Simulation summary

- full-Heusler NbFe2Al (No. 225), (110)-plane biaxial strain: +1%: LC-ωPBE average volume per atom 12 Å^3/atom
- Hf2TiAlC4 (No. 47): PBEsol average volume per atom 11 Å^3/atom
- Pb4SnSSe4 (No. 160): PBEsol average volume per atom 27 Å^3/atom
- SrZrO3 (No. 161): LDA average volume per atom 13 Å^3/atom [observed: SrZrO3 (Pnma): volume 13.79 Å³/atom (diffraction)]
- MgCd2ZnO4 (No. 160): r2SCAN average volume per atom 14 Å^3/atom
- MgPb2SnTe4 (No. 12): PBEsol average volume per atom 31 Å^3/atom
- TiRuSi (I4mm): r2SCAN+D3(BJ)-ATM average volume per atom 14 Å^3/atom [observed: TiRuSi (Ima2): volume 14.16 Å³/atom (diffraction)]
- L12 Mn3Ge, uniaxial [001] strain of +1.2%: CHGNet 0.3.0 (machine-learned potential) average volume per atom 12 Å^3/atom
- Mo3SiGe5 (No. 5): PBEsol average volume per atom 15 Å^3/atom
- MgZn2S2Se (No. 156), (0001)-plane biaxial strain: -1%: PBEsol average volume per atom 21 Å^3/atom
- ε-TaN (No. 189), at p = 4 GPa: PET-MAD-S 1.6 (machine-learned potential) average volume per atom 11 Å^3/atom [observed: TaN (P-62m) at ambient pressure: volume 11.34 Å³/atom (diffraction)]
- Ti3Ge (No. 223): LDA average volume per atom 15 Å^3/atom
- WMnRuAl (No. 216): SCAN average volume per atom 13 Å^3/atom
- MoPt3 (No. 194): r2SCAN average volume per atom 15 Å^3/atom
- GaAl2P2Sb (No. 44): mBEEF average volume per atom 23 Å^3/atom
- PdNi2Cd3 (No. 123): AM05 (remark: doubtful: it relaxed to a cell whose proportions differ from the given one's by over 8%) average volume per atom 15 Å^3/atom
- LiAlSe2 (No. 122): r2SCAN0 average volume per atom 23 Å^3/atom
- A15 Cr3Pt: r2SCAN-L average volume per atom 13 Å^3/atom [observed: volume 13.03 Å³/atom (diffraction)]
- Sc3Al2N5 (I4/mmm): LDA average volume per atom 10 Å^3/atom
- NbMoN2 (No. 58): PET-MAD-S 1.6 (machine-learned potential) average volume per atom 10 Å^3/atom
- Ti6Nb2VZn3 (No. 65), (001)-plane biaxial strain: +2.4%: HISS average volume per atom 16 Å^3/atom
- Fe2SnGe (No. 123): vdW-DF3-opt1 average volume per atom 13 Å^3/atom
- AlVPd2 (P4/mmm): PBEsol average volume per atom 14 Å^3/atom
- CaRhNiGa2 (I-4m2): r2SCAN average volume per atom 17 Å^3/atom